First-principles data

Mg<sub>2</sub>AlO<sub>5</sub>B (space group Pbam)
functional: HSE06 hybrid DFT
calculated smallest valence-to-conduction band separation at the same k-point: 7.29 eV

sodium gold arsenide (Na<sub>2</sub>AuAs) (space group Cmcm)
functional: r²SCAN+rVV10
volumetric mass density: 6.01 g/cm^3
signed distance to the hull of all other phases (positive above): -76 meV/atom
cohesive energy E<sub>c</sub>: 2.84 eV/atom

SnCa<sub>2</sub>SiO<sub>4</sub>Br<sub>2</sub> (space group P-1)
functional: r²SCAN+rVV10
formation energy per atom: -2.6 eV/atom

aluminum tin telluride (Al<sub>4</sub>SnTe<sub>4</sub>) (space group Pa-3)
functional: HSEsol
calculated smallest valence-to-conduction band separation at the same k-point: 1.99 eV
volumetric mass density: 4.66 g/cm^3
signed distance to the hull of all other phases (positive above): 15 meV/atom

lanthanum magnesium niobium nitride (LaMg<sub>2</sub>NbN<sub>4</sub>) (space group P3<sub>1</sub>21)
functional: r2SCAN meta-GGA
volumetric mass density: 4.76 g/cm^3
signed distance to the hull of all other phases (positive above): 42 meV/atom
cohesive energy E<sub>c</sub>: 5.39 eV/atom

lanthanum(III) selenite (La<sub>2</sub>(SeO<sub>3</sub>)<sub>3</sub>) (space group P-1)
functional: r2SCAN meta-GGA
volume: 15 Å³/atom
measured: La2(SeO3)3 (Pnma): volume = 15.13 Å³/atom (300 K, diffraction)

silver copper tantalum oxide (AgCu<sub>4</sub>Ta<sub>3</sub>O<sub>12</sub>) (space group P-1)
functional: r²SCAN+U
largest local moment: 0.77 μ_B
μ_0M_s: 0.00 T
ferromagnetic stabilization energy relative to the lowest competing magnetic order: -4 meV per magnetic atom

SnCu<sub>2</sub>CaGeTe<sub>4</sub>(0 1 0) slab (space group P1)
functional: r²SCAN+rVV10
surface energy γ: 0.5 J/m²